Simulation summary

bridgmanite (MgSiO₃), +1.5% uniaxial strain parallel to [100] by PBEsol => longest Si bond length in the first coordination shell 1.806 Å, mean transverse normal strain -0.332 %
Ag₂In (Cm, No. 8), +2.4% (001) biaxial strain, out-of-plane dimension fixed by LAK => D(E) averaged from about 0.2 eV below to about 0.2 eV above EF 0.230 states/eV per atom
YAlN₂ (P3m1, No. 156) by PET-OMat-S+D3(BJ) (machine-learned potential) => elastic stiffness coefficient c44 23.01 GPa, ν (Hill average) 0.373, longitudinal acoustic velocity (polycrystalline average) 6.554 km/s, shear sound speed (polycrystalline) 2.947 km/s, Debye temperature from elastic constants 409.9 K
vacancy-ordered double perovskite Cs₂SnCl₆, +2.4% (001) biaxial strain by r²SCANh => theoretical electronic band gap 3.96 eV [observed: unstrained Cs2SnCl6 (cubic vacancy-ordered perovskite, Fm-3m): optical gap = 4.4 eV (powder, optical absorption)]
Fe₃CoNi₂ (P3m1, No. 156) by PBEsol => magnetic moment per atom 1.41 Bohr magnetons per atom
CuGaSSe (Cc) by PBE => shortest S nearest-neighbour distance 2.292 Å, longest S bond length in the first coordination shell 2.347 Å
Ga₂Al₃N₄As (R3m, No. 160) by PBE => volume per atom 13.4 Å^3/atom
KCuH3 (Pm-3m) by LDA (VWN) (remark: doubtful) => D(E) averaged from about 0.2 eV below to about 0.2 eV above EF 0.140 states/eV per atom
Hf₂Ta (P3̄m1, No. 164) by r2SCAN => D(E) averaged from about 0.2 eV below to about 0.2 eV above EF 1.198 states/eV per atom
ScBi₂FeO₆ (R3, No. 146), -1% (0001) biaxial strain by SevenNet-0 (machine-learned potential) => E_strained − E_unstrained 1.752 meV per atom, average in-plane normal stress (+ tensile, − compressive) -2.115 GPa
Fe₂CoNi (P4/mmm, No. 123) by PET-OMat-S (machine-learned potential) (remark: without LO-TO splitting) => top zone-centre optical mode 252 cm^-1
cubic perovskite CsPbF₃ by PBE => formation energy per atom -2.50 eV per atom
HfTa₄C₅ (C2/m, No. 12) by PBEsol => unit-cell parameter a 10.49 Å, unit cell dimension b 3.160 Å, cell parameter along the c axis 7.747 Å, mass density 14.30 g/cc, nearest-neighbor distance averaged over all atoms 2.221 Å, conventional unit cell angle β 119.5 °
Hg₃SSe₂ (I4̄m2, No. 119) by r2SCAN => incompressibility 52 GPa
WMoSe4, sheet, +1.5% uniaxial strain along a shortest lattice vector by revPBE => hole effective mass (harmonic mean over directions) 0.527 m_0
WMn (Cmmm, No. 65) by r2SCAN => D(E) averaged from about 0.2 eV below to about 0.2 eV above EF 0.764 states/eV per atom, average Fermi velocity 4.869 10⁵ m/s, spin polarisation in the vicinity of the Fermi level 13.41 %, largest local magnetic moment (spin contribution) 2.134 μ_B
PbSb2Te4, sheet by RPBE => IP 4.91 eV
InAl₄BN₆ (Cm, No. 8), pressurized to 3 GPa by PET-MAD-S 1.6 (machine-learned potential) => volume per atom 10.3 Å^3/atom
zinc blende SiGe, under +3.38% shear between [110] and [001] by PBEsol => E_strained − E_unstrained 5.299 meV per atom, tangential stress 2.365 GPa
Mg₅Cd₃S₈ (P4̄, No. 81) by PBEsol => electron effective mass 0.22 m_0
Nb (Im-3m) by PBE => volume per atom 18.1 Å^3/atom [observed: volume = 18.56 Å³/atom (diffraction)]
GaAlO3 (Cm), +1.6% biaxial strain in the (001) plane, other dimensions held by PBE => nearest-neighbor distance averaged over all atoms 1.857 Å, shortest Ga nearest-neighbour distance 1.849 Å, longest Ga bond length in the first coordination shell 2.141 Å
RuCuAl₄ (Cmmm, No. 65), +2% (100) biaxial strain, out-of-plane dimension fixed by PBE => D(E) averaged from about 0.2 eV below to about 0.2 eV above EF 0.317 states/eV per atom
Cd₂MgS₂Se (Imm2, No. 44) by PBE => volume per atom 26.1 Å^3/atom